First-principles data

Task: estimate the r²SCAN0 result for Cs3AuC4N4 (R3c).
Answer: atomic volume 25.3 Å^3/atom

Task: estimate the r2SCAN result for AuAlSe2 (P2/c).
Answer: atomic volume 22.0 Å^3/atom

Q: What does PBEsol give for LiSrCuCl3F3 (P1) (remark: not the ground state; doubtful)?
A: The atomic volume is 16.9 Å^3/atom.

Task: estimate the HSE03 result for Nb2W2CN3 (Pmm2).
Answer: atomic volume 10.5 Å^3/atom

Q: What does PET-OMat-S (machine-learned potential) give for MgScCo3Ni (R3m)?
A: The atomic volume is 13.4 Å^3/atom.

Q: What does PBEsol give for Ti4CN3 (Pmmm)?
A: The atomic volume is 9.4 Å^3/atom.

Q: What does PBEsol give for Ag2HgSnSTe3 (Cm)?
A: The atomic volume is 30.3 Å^3/atom.

Q: What does HSE06 give for BeHg3Te4 (I-42m)?
A: The atomic volume is 31.4 Å^3/atom.

Experimentally, HfSi (Pnma) has a volume of 16.97 Å³/atom (diffraction).
Q: What does LDA give for hafnium monosilicide (HfSi) (Fm-3m)?
A: The atomic volume is 18.2 Å^3/atom.

Q: What does PBE0 give for AlSbO3 (R3m)?
A: The atomic volume is 11.3 Å^3/atom.

Task: estimate the PET-OMat-S (machine-learned potential) result for CaLaRhNi (Amm2).
Answer: atomic volume 22.9 Å^3/atom

In the lab, ZnO (P63mc) shows a volume of 11.90 Å³/atom (298 K, diffraction).
Q: What does PET-OMat-S (machine-learned potential) give for ZnO (P3m1)?
A: The atomic volume is 12.4 Å^3/atom.